According to r2SCAN+rVV10, the (0001) surface of CeThN3H (P3m1) (remark: may be polar) has a γ_surf of 1.3 J m⁻². According to r2SCAN+rVV10, AgAlS2 (P3m1) has a cell volume per atom of 18 Å³ per atom. When AgAlS2 (P3m1) is measured, the volume is 18.14 Å³/atom (diffraction). At the Quantum ESPRESSO (ultrasoft) level, Os/Co2/Re1 at −0.8% strain shows a φ of 5.51 eV and a capping-layer work of separation W_sep of 6.79 J m⁻². At the DFT-r2SCAN level, Pt3Bi2Se2 (I2_13, cubic) shows a mass density of 12.09 g cm⁻³, an energy relative to the most stable decomposition products of 22 meV per atom, a cohesive energy of 4.15 eV per atom and a density of states at the Fermi energy of 0.22 per eV per atom.